{"compound": "tetragonal SnTiCs4Cl12", "space_group": "P4/mmm, no. 123", "system": "at 2 GPa", "method": "PBEsol", "calculated electronic band gap [eV]": 2.26}
{"compound": "rhombohedral Cu6Pt", "space_group": "R-3m, no. 166", "system": "-1% (0001) biaxial strain", "method": "optB88-vdW", "calculated electronic band gap [eV]": 0.00}
{"compound": "monoclinic Fe3CoB4", "space_group": "Pm, no. 6", "method": "LDA (VWN)", "calculated electronic band gap [eV]": 0.00}
{"compound": "γ-Ge3N4", "system": "under biaxial strain of +1.5% in the (001) plane, other dimensions fixed", "method": "r2SCAN0", "calculated electronic band gap [eV]": 4.21}
{"compound": "β-Si3N4", "space_group": "P63/m", "system": "-2% biaxial strain in the (10-10) plane", "expt.": "unstrained Si3N4 (Fd-3m): band gap 4.85 eV (powder, soft X-ray emission and absorption)", "method": "HSE06@PBE", "calculated electronic band gap [eV]": 5.93}
{"compound": "MgZn3O4", "space_group": "Cm", "system": "-1.2% biaxial strain in the (100) plane", "expt.": "MgZn3O4 (alloy, P63mc): band gap 3.83 eV (film, optical absorption)", "method": "PBE", "calculated electronic band gap [eV]": 1.34}
{"compound": "Al2AsSb", "space_group": "P3m1", "method": "WC", "calculated electronic band gap [eV]": 0.31}
{"compound": "hexagonal Ag3Ni2Sr", "space_group": "P6/mmm, no. 191", "system": "+1% (0001) biaxial strain", "method": "PBEsol", "calculated electronic band gap [eV]": 0.00}
{"compound": "Zn5S4Se", "space_group": "I-4m2", "system": "-1.2% biaxial strain in the (001) plane", "method": "HSEsol", "calculated electronic band gap [eV]": 2.93}
{"compound": "cubic ZrO2", "expt.": "band gap 5.8 eV (cubic fluorite, indirect)", "method": "PBE0", "calculated electronic band gap [eV]": 5.74}
{"compound": "trigonal Ti2Si3C5", "space_group": "P3m1, no. 156", "system": "at the lattice parameters of Hf2Si3C5", "method": "r²SCAN", "calculated electronic band gap [eV]": 1.23}
{"compound": "trigonal ordered GaSe0.5S0.5", "space_group": "P-3m1, no. 164", "method": "vdW-DF", "calculated electronic band gap [eV]": 1.33}
{"compound": "trigonal ordered MoS1.5Se0.5", "space_group": "P3m1, no. 156", "system": "+0.5% strain applied along the [11-20] axis", "expt.": "MoS1.5Se0.5 (alloy, P63/mmc): optical gap 1.79 eV (1 layer, photoluminescence)", "method": "GW (G0W0 from PBE)", "calculated electronic band gap [eV]": 1.12}
{"compound": "WMoSe4", "system": "sheet", "method": "GFN1-xTB (tight binding)", "calculated electronic band gap [eV]": 1.64}
{"compound": "trigonal Zn2CdMgO4", "space_group": "P3m1, no. 156", "method": "LDA", "calculated electronic band gap [eV]": 0.31}
{"compound": "orthorhombic GeSi2O6", "space_group": "C222, no. 21", "system": "-1.5% (001) biaxial strain", "method": "PBE", "calculated electronic band gap [eV]": 4.48}
{"compound": "wurtzite MgO", "system": "sheared by +4.5% between the [11-20] and [1-100] axes", "expt.": "unstrained MgO (rocksalt, Fm-3m): band gap 7.77 eV (300 K)", "method": "PBEsol", "calculated electronic band gap [eV]": 3.36}
{"compound": "tetragonal ZrPCl", "space_group": "P-4m2, no. 115", "system": "at 0.5 GPa", "method": "LDA", "calculated electronic band gap [eV]": 0.32}
{"compound": "BiAlO3", "space_group": "R3c", "system": "on the lattice of BiFeO3", "method": "LDA", "calculated electronic band gap [eV]": 2.73}
{"compound": "SnGeSc2Sb2S8", "space_group": "C222", "system": "+4.5% biaxial strain in the (001) plane", "method": "HSEsol", "calculated electronic band gap [eV]": 0.39}
{"compound": "KH2PO3S", "space_group": "Cm", "method": "optB88-vdW", "calculated electronic band gap [eV]": 4.57}
{"compound": "MnCo3PbSi3", "space_group": "R3", "method": "LDA", "calculated electronic band gap [eV]": 0.00}
{"compound": "2H-SiC", "space_group": "P63mc, no. 186", "system": "+0.8% (10-10) biaxial strain", "expt.": "unstrained SiC (2H, P63mc): band gap 3.3 eV", "method": "revTPSS", "calculated electronic band gap [eV]": 2.05}
{"compound": "orthorhombic FeNa2O4", "space_group": "Cmcm, no. 63", "system": "ISPIN = 1", "method": "HSE06", "remark": "doubtful: the step to a band edge, which was taken from another method's bands, may not hold here", "calculated electronic band gap [eV]": 0.94}
{"compound": "pyrite-type OsSe2", "system": "-2.4% (001) biaxial strain", "method": "PBEsol", "calculated electronic band gap [eV]": 0.00}
{"compound": "HfW4NbC6", "space_group": "P3m1", "method": "r²SCAN", "calculated electronic band gap [eV]": 0.00}
{"compound": "GaAl3O6", "space_group": "Cm", "expt.": "GaAl3O6 (alloy, R-3c): band gap 7.88 eV (film, XPS energy-loss onset)", "method": "PBE", "calculated electronic band gap [eV]": 3.10}
{"compound": "WMoO6", "space_group": "Pmm2", "system": "+1.5% uniaxial strain along [100]", "method": "HSE06@PBE", "calculated electronic band gap [eV]": 1.80}
{"compound": "CuPt-ordered GaP0.5As0.5", "expt.": "GaP0.5As0.5 (alloy, F-43m): band gap 2.05 eV", "method": "HSE06", "calculated electronic band gap [eV]": 1.61}
{"compound": "triclinic SnGeBi2Te5", "space_group": "P1, no. 1", "system": "P1 atomic arrangement with 56% mixed pairs", "method": "HSE06", "remark": "doubtful: the k-points may have missed a band edge, or a crossing of bands", "calculated electronic band gap [eV]": 0.57}
{"compound": "alpha-GeTe", "space_group": "R3m, no. 160", "system": "+1.5% (0001) biaxial strain", "expt.": "unstrained GeTe (R3m): optical gap 0.8 eV (crystalline, approximate absorption edge, probably Burstein-shifted above the true gap)", "method": "HSE06@PBE", "calculated electronic band gap [eV]": 0.69}
{"compound": "double perovskite ReBa2LiO6", "method": "HSE06@PBE", "calculated electronic band gap [eV]": 3.56}